Task: estimate the SevenNet-0 (machine-learned potential) result for Ge1 Hf1 Rh1 (space group P-62m, no. 189) (-1% equibiaxial strain in (0001)).
Answer: volume 17 Å^3/atom

Q: What does PET-OMat-S (machine-learned potential) give for C5 Si3 Ti2 (space group R3m, no. 160) (-1.2% equibiaxial strain in (0001))?
A: The volume is 11 Å^3/atom.

Q: What does DFT (PBE) give for tetragonal rutile vanadium(IV) oxide?
A: The volume is 10 Å^3/atom.
Experimentally, it has a volume of 9.77 Å³/atom (diffraction).

Q: What does revPBE give for WZ indium monophosphide?
A: The volume is 27 Å^3/atom.
When InP (F-43m) is measured, the volume is 25.03 Å³/atom (diffraction).

Task: estimate the DFT (PBE) result for As2 In3 P1 (space group P3m1, no. 156) (uniaxial [0001] strain of +1%).
Answer: volume 29 Å^3/atom

Q: What does GFN1-xTB (tight binding) give for ZrTi2VC4 (space group Pmmm) (-3.6% biaxial strain in the (001) plane)?
A: The volume is 10 Å^3/atom.

Q: What does PET-OMat-S+D3(BJ) (machine-learned potential) give for ordered SnS0.5Se1.5 (space group P3m1, no. 156) (-0.75% equibiaxial strain in (0001))?
A: The volume is 25 Å^3/atom.

Task: estimate the r2SCAN+SOC result for ThAl (space group Cmcm).
Answer: volume 27 Å^3/atom

Task: estimate the MACE-MPA-0 (machine-learned potential) result for Fe2 Mn1 Ni5 Pt4 (space group Pmm2, no. 25).
Answer: volume 13 Å^3/atom

Q: What does rigid-ion Morse (force field) give for Ge2 O8 Si1 Zr1 (space group P3, no. 143)?
A: The volume is 21 Å^3/atom.

Task: estimate the r2SCAN meta-GGA result for Hf5 N6 Zr1 (space group P2/m, no. 10) (uniaxial [010] strain of -0.5%).
Answer: volume 12 Å^3/atom

Q: What does SevenNet-0 (machine-learned potential) give for TiSe2O6 (space group P21/c)?
A: The volume is 15 Å^3/atom.
Experiment gives TiSe2O6 (P21/c) a volume of 13.75 Å³/atom (diffraction).